First-principles data

| Formula | Space group | Method | Cell volume per atom [Å³ per atom] | measured |
|---|---|---|---|---|
| Ni₂SiS₃ | #44 | GGA-PBEsol | 16 | - |
| CuReO₃F₂ | #11 | r²SCAN | 13 | - |
| Bi₃Te₂Cl₁₀ | #2 | r2SCAN+rVV10 | 29 | - |
| K₃BP₂ | #15 | r2SCAN+rVV10 | 28 | volume = 29.20 Å³/atom (diffraction) |